Task: estimate the DFT-PBE result for K3NaCl4 (Pm-3m).
Answer: volume 30.5 A^3/atom

Experiment gives unstrained LiCl (Fm-3m) a volume of 17.00 Å³/atom (diffraction).
Task: estimate the PET-MAD-S 1.6 (machine-learned potential) result for B1 lithium chloride (-1.5% biaxial strain parallel to (110)).
Answer: volume 16.4 A^3/atom

Q: What does RPBE give for GeSi3 (Fmm2)?
A: The volume is 22.9 A^3/atom.

Task: estimate the DFT-PBE result for Cd2SeS (P-4m2).
Answer: volume 27.9 A^3/atom

Q: What does DFT-r2SCAN give for CdK4P2 (R-3m)?
A: The volume is 36.1 A^3/atom.

Measurements on NbAs (I41md) at ambient pressure find a volume of 17.39 Å³/atom (diffraction).
Q: What does DFT-PBEsol give for niobium monoarsenide (I4_1md) (under 5 GPa pressure)?
A: The volume is 16.7 A^3/atom.

Experimentally, BaSe (Fm-3m) has a volume of 35.94 Å³/atom (diffraction).
Task: estimate the DFT-r2SCAN result for rock salt barium monoselenide.
Answer: volume 36.7 A^3/atom

Task: estimate the DFT-PBEsol result for rutile platinic oxide (P4_2/mnm).
Answer: volume 10.9 A^3/atom

In the lab, unstrained Li3P (P63/mmc) shows a volume of 14.63 Å³/atom (167 K, diffraction).
Q: What does PET-OMat-S (machine-learned potential) give for Na3As-type trilithium phosphide (+1% biaxial strain parallel to (11-20))?
A: The volume is 14.9 A^3/atom.

Experimentally, Cs2NaBiCl6 (Fm-3m) has a volume of 31.87 Å³/atom (298 K, diffraction).
Task: estimate the DFT (LDA) result for Cs2NaBiCl6 (Fm-3m).
Answer: volume 29.3 A^3/atom

Task: estimate the DFT (LDA) result for InN2Sc (P-4m2) (-1% biaxial strain parallel to (001)).
Answer: volume 14.4 A^3/atom

Task: estimate the PBEsol+D3 result for rock salt calcium monoselenide (under 1 GPa pressure).
Answer: volume 24.5 A^3/atom